First-principles data

According to HSE06, Si2Ta2TiZr (I4mm) has a bulk modulus B of 167 GPa.
In the lab, FeNi (P4/mmm) shows a volume of 11.49 Å³/atom (diffraction). According to PBEsol, FeNi (C2/m) has an atomic volume of 10.8 Å³/atom.
According to LDA, lead dioxide (Pnnm) (pressure: 3 GPa) has a lowest q = 0 optical phonon frequency ν_opt (minus sign if imaginary) of 89.02 cm⁻¹.
At the PBEsol+DMFT level, CoRu7 (Fm-3m) shows a largest persistent d-electron local moment in the paramagnet of 0.263 μ_B, a largest instantaneous d-shell moment m_inst of 1.591 μ_B and a m*/m_band of 1.275.
When unstrained AlN (P63mc) is measured, the refractive index is 2.15 (infrared). At the HSE06+BSE level, wurtzite aluminum nitride (shear strain of +3.38% between the [0001] and [11-20] directions) shows a refractive index n at 589 nm with electron-hole interaction of 2.212.
According to HSE06, CaRhSi5 (P4/mmm) has a lowest q = 0 optical phonon frequency ν_opt (minus sign if imaginary) of -241.1 cm⁻¹.
According to BEEF-vdW, AgAlP2SSe5 (P1) has a directional harmonic mean hole mass ⟨1/mh*⟩⁻¹ of 0.933 m0.
According to PBEsol, Ag2AsS3 (Imm2) has a GH of 14.00 GPa, a Hill-averaged Young's modulus of 38.80 GPa, a Poisson's ratio νH in the Hill approximation of 0.386, a polycrystalline longitudinal elastic wave velocity vl of 3.891 km s⁻¹, an aggregate shear-wave velocity VS of 1.677 km s⁻¹ and a ΘD (elastic) of 202.8 K.
According to HSE06, MgSe2Zn (R3m) (-2.4% (0001) biaxial strain) has a computed electronic band gap of 2.81 eV.
At the PBEsol+SOC level, Mo2S5SeW (P3m1) shows a directional harmonic mean hole mass ⟨1/mh*⟩⁻¹ of 0.883 m0.
Experimentally, SrSiO3 (monoclinic) has a refractive index of 1.599 (at 589 nm, smaller of two listed indices). According to HSE06+BSE, strontium metasilicate (Pm-3m) has a refractive index n at 589 nm with electron-hole interaction of 1.951.
At the r2SCAN level, AuIr3 (R-3m) shows a ΘD (elastic) of 323.4 K.
According to HSE06, MoN3Y (Ama2) has a computed lowest direct band-gap energy E_dir of 2.326 eV.
At the r2SCAN level, GaAl4N2As3 (I-4m2) (on the lattice of GaAl4N2P3) shows a lowest q = 0 optical phonon frequency ν_opt (minus sign if imaginary) of 62.07 cm⁻¹.
According to r2SCAN, CuHg5 (P4/mmm) has an atomic volume of 22.5 Å³/atom.
At the r2SCAN level, CdMg2S2Se4Zn3 (P1) (-3% (100) biaxial strain) (remark: without LO-TO splitting) shows a highest optical phonon frequency at Γ of 373 cm⁻¹.